Computed values

Formula	Space group	observed	Theory	Result
Li4VO4F	P-1	-	DFT (r2SCAN)	magnetization M 0.00 μB per atom
NaOH·4H2O	Amm2	-	r2SCAN+rVV10	calculated band gap 4.54 eV
MnB2	R-3m	MnB2 (P6/mmm): bulk modulus 169.9 GPa (powder, X-ray diffraction in a diamond anvil cell)	DFT (r2SCAN)	bulk modulus K 185 GPa
CoOsNbO6	P4_2nm	-	DFT (r2SCAN)	cell volume per atom 11.0 Å³ per atom
CuMnF4	Cc	-	DFT (r2SCAN)	ΔH_f -2.37 eV/atom
Mn2HF3	P21	-	r2SCAN+U	calculated band gap 2.82 eV
TaTcTe4	Pmma	-	r2SCAN+rVV10	ΔH_f -0.37 eV/atom
YHg3Br6	C2/m	-	r2SCAN+rVV10	cell volume per atom 31.6 Å³ per atom
YRhIn	P-62m	-	DFT (r2SCAN)	ΔH_f -0.83 eV/atom
Sr2FeSb4	C2	-	DFT (r2SCAN)	ΔH_f -0.58 eV/atom
Cs2NaCoI6	Fm-3m	-	DFT (r2SCAN)	magnetization M 0.00 μB per atom
Ti2Tc	P4/mmm	-	DFT (r2SCAN)	mass per unit volume 6.85 g/cm3; E_compound − E_competing phases 43 meV/atom; cohesive energy per atom 5.57 eV/atom; electronic DOS g(E_F) 1.07 per eV per atom
RbAuBr2	I-42m	-	DD-r2SCANH with spin-orbit coupling	DD-r2SCANH minimum direct gap minus fundamental gap 0.75 eV
Cs2GeS3	C2/m	-	r2SCAN+rVV10	mass per unit volume 3.61 g/cm3; E_compound − E_competing phases -54 meV/atom; cohesive energy per atom 3.64 eV/atom
K2MoCl6	C2/m	-	r2SCAN linear response	linear-response magnon bandwidth W 10 meV; paramagnetic Curie temperature θ_p from linear-response theory -29 K; spin-wave velocity (linear response) 6.3 km s⁻¹; Néel temperature in the mean-field approximation (linear response) 33 K
FrLaS2	R3m	-	r2SCAN+rVV10	mass per unit volume 5.34 g/cm3; E_compound − E_competing phases 20 meV/atom